Calculations on CdHgCl4 in C2/m, no. 12 with PBE+D3(BJ) yield a computed direct band gap of 2.561 eV.
Calculations on Al2PSb in R3m, no. 160 with PBE0@PBE yield a computed direct band gap of 1.752 eV.
With HSE06, we obtain for the (11-20) InGaAl3As5 surface in R3m, no. 160 (4.1 Å thick film) a computed direct band gap of 2.615 eV.
With HSE06, we obtain for the (100) β-LiGaO2 surface (13.5 Å thick film) a computed direct band gap of 3.622 eV. In the lab, bulk LiGaO2 (orthorhombic, Pna21) shows a band gap of 5.6 eV.
Calculations on the (100) surface of stishovite (SiO2) in P4_2/mnm, no. 136 (12.7 Å thick film) with PBE0@PBE yield a computed direct band gap of 7.275 eV. In the lab, bulk SiO2 (P42/mnm) shows an optical gap of 8.75 eV (single crystal, 290 K, optical absorption threshold).
With HSE06@PBE, we obtain for Sb2SSeTe in R3m, no. 160 a computed direct band gap of 0.840 eV.
Calculations on Al2GaP2As in P3m1 with SCAN yield a computed direct band gap of 2.060 eV.
With PBE, we obtain for MgZnSSe in P3m1 a computed direct band gap of 1.875 eV.